Calculated properties

DFT-LDA gives stannous oxide (SnO) (Pmn21) a hole effective mass mh* harmonically averaged over directions of 0.792 m_e.
GGA-PBEsol predicts that the (100) face of Pb3SSe2 (Immm) (6.4 Å thick layer) has a mean NN distance of 2.903 Å, a slab thickness d between the centres of the outermost atoms of 4.152 Å and a shortest interatomic distance of 2.833 Å.
PET-OMAD-S (machine-learned potential) gives Sc2ZnPb (P4/mmm) a ΔEf of -0.38 eV atom⁻¹.
MACE-MPA-0 (machine-learned potential) gives CaIn2 (P63/mmc) a ΔEf of -0.45 eV atom⁻¹.
GGA-PBEsol predicts that InBP2 (R3m) has a density of states within about 0.2 eV of the Fermi energy of 0.070 states/eV per atom.
GGA-PBE predicts that tetragonal lanthanum dicarbide has an average volume per atom of 17.1 A^3/atom. Experiment gives it a volume of 16.95 Å³/atom (diffraction).
GGA-PBEsol gives L12 TiNi3 an average volume per atom of 11.2 A^3/atom. As measured, TiNi3 (P63/mmc) has a volume of 11.67 Å³/atom (diffraction).
GGA-PBEsol gives Ti5NiBPb2 (Amm2) a ΔEf of -0.23 eV atom⁻¹.
GGA-PBEsol predicts that a neutral H interstitial in Ga2Al3 (Immm) (35-atom cell) has a maximum displacement of a host atom from its unrelaxed position of 0.166 Å.
SevenNet-0 (machine-learned potential) predicts that a neutral lanthanum-on-aluminum antisite (LaAl) in LAO (LaAlO3) (I4/mcm) (40-atom cell, chemical potentials of the pure elements) has a formation energy of 4.61 eV.
r²SCAN gives TiSnS4 (Imma) an average volume per atom of 21.9 A^3/atom.
PBE+D3 predicts that the (0001) face of hexagonal sodium antimonide (P63/mmc) (19.1 Å thick layer) has an electron affinity χ of 1.73 eV. Experiment gives Na3Sb (hexagonal, P63/mmc) an electron affinity of 2.5 eV (n-type photocathode).
GGA-PBEsol gives nitrogen at the oxygen position (NO) in MgZnO2 (P-4m2) (sublattice concentration 1/16) a net magnetic moment of the simulation cell (spin only) of 1 μB and a maximum local spin moment of 0.637 μB.
GGA-PBE predicts that Ba2ZrPbO6 (Fm-3m) has a shear modulus (VRH average) of 77.21 GPa, a VRH Young's modulus of 193.0 GPa, an elastic stiffness c11 of 245.8 GPa, an elastic stiffness c12 of 70.17 GPa and an elastic stiffness c44 of 70.86 GPa.
PET-OMat-S (machine-learned potential) gives Bi substituting for Se in HfSeTe (P3m1) (1 in 9) (remark: doubtful: it includes the strain energy of another functional's geometry) a substitution energy E_sub of 2.58 eV.
GGA-PBEsol predicts that lead at the indium position (PbIn) in Sc3In2N5 (C2/m) (sublattice concentration 1/6) (remark: doubtful: it includes the strain energy of another functional's geometry) has a substitution energy E_sub of 2.35 eV.